Crystal	Symmetry	System	Method	Result	expt.
Bi2O2(SO4)	C2/c	Pb on Bi's site	the study of a defect (r2SCAN, against HSE06's band edges)	defect's formation energy in mid-gap, under the growth that favours it 0.05 eV	-
Sr₂GeSe₄	Ama2	-	G0W0 with spin-orbit coupling	calculated band gap 3.23 eV	band gap 2.0 eV (optical)
GaPd₂La₂(112)	Immm	sites: 1	RPA, on RPBE's structures	adsorption energy of H in the RPA -0.37 eV; adsorption energy of CO in the RPA -0.76 eV; adsorption energy of H less that of CO in the RPA 0.39 eV	-
Al31BC16Se8S8	P1	-	r2SCANh	calculated band gap with spin-orbit coupling 2.32 eV; density 3.20 g/cm³; energy above competing phases 29 meV/atom	-
Ba2AsBr	R-3m	-	DFT-r2SCAN	magnetic moment 0.00 μB per atom	-
ScBiBa₂O₆	Fm3̄m	-	DFT-r2SCAN	formation energy -2.68 eV per atom	-
Na₂SiTeO₆	R3	-	DD-RSH-CAM	calculated band gap by DD-RSH-CAM 7.58 eV	-
W₈ZnBa₇O₃₂	P1	-	DFT-r2SCAN	bulk modulus 52 GPa	-
NdNi4Ga6	P-6m2	(10-10) surface, no spin	DFT-r2SCAN	surface energy 1.39 J/m²	-
Ag16Hg7Sn8TaSe32	Cm	-	r2SCAN+rVV10	formation energy -0.26 eV per atom	-
Cu₃La₃Sb₄	I4̄3d	-	DFT-r2SCAN	shear modulus 49 GPa; Young's modulus 120 GPa	-
Ba₃Te₂O₉	P6₃/mmc	-	G0W0 with spin-orbit coupling	calculated band gap 5.34 eV	-